We ran DD-r2SCANH with spin-orbit coupling on Pa$_{2}$SrO$_{6}$ (P6$_{3}$/mcm) and found that its smallest vertical gap relative to the band gap E$_{g}$, both from DD-r2SCANH is 0.21 eV. We ran r2SCAN+D4 on chlorine heptoxide (Cl$_{2}$O$_{7}$) (C2/c) and found that its ρ$_{calc}$ is 2.41 g cm⁻³ and its energy above the convex hull of competing phases is 246 meV atom⁻¹. When titanium aluminide (TiAl) (Pmma) is calculated with r2SCAN, the total magnetic moment per atom is 0.00 Bohr magnetons per atom. We ran r2SCAN+D4 on TCCA (C$_{3}$O$_{3}$N$_{3}$Cl$_{3}$) (R32) and found that its total magnetic moment per atom is 0.00 Bohr magnetons per atom. When Fe$_{2}$CuNaTe$_{3}$S (Cm) is calculated with r2SCAN, the average volume per atom is 27.8 Å^3/atom. We ran r2SCAN+rVV10 on K3Au3Bi2 (I-43m) and found that its ρ$_{calc}$ is 7.83 g cm⁻³, its energy above the convex hull of competing phases is 148 meV atom⁻¹ and its cohesive energy is 2.67 eV/atom. When MgK$_{2}$SiSe$_{4}$ (I$\bar{4}$2m) is calculated with r2SCAN+rVV10, the average volume per atom is 26.0 Å^3/atom. We ran r2SCAN+rVV10 on Sr$_{3}$Sb$_{2}$Te$_{2}$S$_{4}$ (R$\bar{3}$m) and found that its ρ$_{calc}$ is 4.69 g cm⁻³, its energy above the convex hull of competing phases is 35 meV atom⁻¹ and its cohesive energy is 4.03 eV/atom. We ran r2SCAN+rVV10 on cobaltkieserite (CoSO$_{4}$·H$_{2}$O) and found that its max. atomic moment is 2.58 μ_B, its μ_0M_s is 0.00 T and its ferromagnetic stabilization energy relative to the lowest competing magnetic order is -10 meV per magnetic atom. When Zn2VN3 (Cmc21) is calculated with HSE06, the calculated smallest direct gap is 2.53 eV. Experimentally, Zn2VN3 (alloy, P63mc) has a band gap of 2.15 eV (film, optical transmittance edge). We ran r2SCAN on RuNb$_{2}$B$_{2}$H (P4/mbm) and found that its total magnetic moment per atom is 0.00 Bohr magnetons per atom. When TiMn$_{3}$O$_{6}$ (R3) is calculated with r2SCAN+rVV10, the average volume per atom is 10.3 Å^3/atom.